Formula & Space group & Case & Theory & Remark & Result & expt. \\
\hline
Fe3C & Pnma & -1.5% biaxial strain in the (100) plane & MACE-MPA-0 (machine-learned potential) & - & strain energy E$_s$ 4.550 meV atom⁻¹; average in-plane stress (tensile positive) -4.996 GPa & - \\
trigonal GeSi$_3$ & P3m1 & (10-10)-plane biaxial strain: +2%, cell clamped out of plane & DFT-LDA & - & minimum optical phonon frequency ω$_{min}$ at the Γ point (imaginary modes negative) 90.04 cm⁻¹ & - \\
rhombohedral BrIn$_2$Ni$_3$P & R3m & +1% (0001) biaxial strain & DFT (PBEsol) & - & strain perpendicular to the (0001) plane -0.707 % & - \\
SnSi3O8 & C2/m & +1% biaxial strain in the (010) plane & PET-OMat-S (machine-learned potential) & - & V/N 9 Å³/atom & - \\
rhombohedral Bi$_2$O$_6$PbTi & R3 & +1% (0001) biaxial strain & r2SCAN meta-GGA & - & calculated lowest direct band-gap energy E$_{dir}$ 2.648 eV & - \\
trigonal Cu$_2$GaO$_4$Sc & P-3m1 & at the lattice parameters of ScCu$_2$InO$_4$ & DFT-LDA & - & nearest-neighbor distance averaged over all atoms 1.900 angstrom; average nearest-neighbor distance at the 6-coordinate Ga site 2.083 angstrom & - \\
Y4MgZnS8 & F-43m & -0.75% uniaxial strain along [111] & MACE-MPA-0 (machine-learned potential) & - & V/N 24 Å³/atom & - \\
tetragonal O$_6$Sr$_2$TiZr & P4/mmm & - & DFT (PBE) & - & ρ$_{calc}$ 5.063 g/cm³; nearest-neighbor distance averaged over all atoms 2.157 angstrom; lattice constant a 4.079 angstrom; cell length c 8.088 angstrom; average nearest-neighbor distance at the 6-coordinate Ti site 2.002 angstrom & - \\
GaSb & F-43m & on the lattice of InSb & DFT (PBEsol) & without LO-TO splitting & highest-frequency Γ mode without LO–TO splitting 166 cm⁻¹ & unstrained GaSb (zinc blende, F-43m): highest zone-centre phonon 225.6 cm⁻¹ (Raman scattering) \\
monoclinic Ge$_3$Ni$_4$Si & Pm & +2% (100) biaxial strain & DFT (PBE) & - & V/N 14 Å³/atom & - \\
Be2InN2Cl & P-6m2 & on the lattice of Be2YN2Cl & DFT (PBE) & doubtful & average high-frequency dielectric constant 6.585; direction-averaged n(0) 2.566 & - \\
tetragonal BGeLiO$_4$ & I-4 & (001)-plane biaxial strain: +2.4%, cell clamped out of plane & DFT (PBEsol) & - & calculated energy band gap 4.5 eV & - \\
orthorhombic GaN$_6$Y$_5$ & Amm2 & - & DFT (PBEsol) & - & m$_e$* 0.30 m0 & - \\
wurtzite GeSi & P6$_3$mc & - & DFT (PBE) & - & ρ$_{calc}$ 3.822 g/cm³; nearest-neighbor distance averaged over all atoms 2.418 angstrom; lattice constant a 3.941 angstrom; cell length c 6.507 angstrom; minimum nearest-neighbour distance for Si 2.418 angstrom & - \\
rhombohedral GeO$_8$SiSn$_2$ & R3m & - & DFT (PBEsol) & - & hole effective mass (harmonic mean over directions) 2.811 m0 & - \\
CoAl & P63/mmc & no spin & r2SCAN meta-GGA & - & calculated energy band gap 0.0 eV & CoAl (Pm-3m): band gap 0 eV (metallic, no gap) \\
hexagonal SbSe$_4$V & P-6m2 & -1% (0001) biaxial strain & PBE+D3(BJ) & - & V/N 22 Å³/atom & - \\
tetragonal Hf$_3$Se$_8$Sn & P-4 & - & PET-MAD-S 1.6 (machine-learned potential) & - & V/N 33 Å³/atom & - \\
tetragonal O$_6$PbSnTi$_2$ & P4/mmm & pressurized to 12 GPa & HSE06 hybrid DFT & - & calculated energy band gap 2.1 eV & - \\
cubic Li$_3$S$_4$Sb & P-43m & - & DFT-LDA & - & VRH shear modulus G 5.69 GPa; Hill Young's modulus E$_H$ 14.41 GPa; C$_{11}$ 26.34 GPa; C$_{12}$ 2.19 GPa; C$_{44}$ 3.26 GPa & - \\
monoclinic PtS$_4$Zr & P2/m & uniaxial strain ∥ [010]: -1.5% & PBE+D3(BJ) & - & hole effective mass (harmonic mean over directions) 0.535 m0; strain energy E$_s$ 2.181 meV atom⁻¹; σ$_{uniaxial}$ (tensile > 0) -2.259 GPa & - \\
ScGaP2O8 & P-4 & - & DFT (PBEsol) & - & lattice constant a 5.142 angstrom; cell length c 7.714 angstrom; ρ$_{calc}$ 2.480 g/cm³; nearest-neighbor distance averaged over all atoms 1.601 angstrom & - \\
GePbSnTe$_4$ & - & sheet & PW91 & - & electronic density of states near the Fermi level (within about 0.2 eV) 0.520 states/eV per atom & - \\
monoclinic GeN$_4$Si$_2$ & Pm & -3.6% (100) biaxial strain & DFT-LDA & - & maximum first-shell Si–neighbour separation r$_{max}$ 1.744 angstrom; strain perpendicular to the (100) plane 2.793 % & - \\
NbMoSe4 & Cm & +0.75% uniaxial strain along [100] & GFN1-xTB (tight binding) & - & V/N 18 Å³/atom & - \\
orthorhombic Ga$_2$In$_4$LuY & Pmm2 & +1% (001) biaxial strain & SevenNet-0 (machine-learned potential) & - & strain energy E$_s$ 0.422 meV atom⁻¹; average in-plane stress (tensile positive) 0.296 GPa & - \\
HfMoSe4 & P2/m & - & DFT (PBE) & - & electronic density of states near the Fermi level (within about 0.2 eV) 0.590 states/eV per atom & - \\
cubic CdZr$_3$ & Pm-3m & - & r2SCAN meta-GGA & doubtful: it includes the strain energy of another functional's geometry & formation enthalpy -0.1 eV per atom & - \\
rhombohedral AsGaInP & R3m & - & PET-OMat-S (machine-learned potential) & - & V/N 25 Å³/atom & - \\
Bi2AlIn & No. 38 & - & DFT (PBEsol) & - & lattice constant a 5.411 angstrom; unit cell dimension b 6.041 angstrom; cell length c 6.659 angstrom; ρ$_{calc}$ 8.541 g/cm³; nearest-neighbor distance averaged over all atoms 3.033 angstrom & - \\
trigonal Bi$_2$SeTe & P3m1 & +2.25% (0001) biaxial strain & PBE+D3(BJ) & - & strain energy E$_s$ 6.371 meV atom⁻¹; average in-plane stress (tensile positive) 1.490 GPa & - \\
cubic CsSrBr3 & Pm-3m & - & DFT (PBEsol) & - & VRH shear modulus G 8.70 GPa; Hill Young's modulus E$_H$ 22.64 GPa; C$_{11}$ 46.40 GPa; C$_{12}$ 5.23 GPa; C$_{44}$ 4.46 GPa & - \\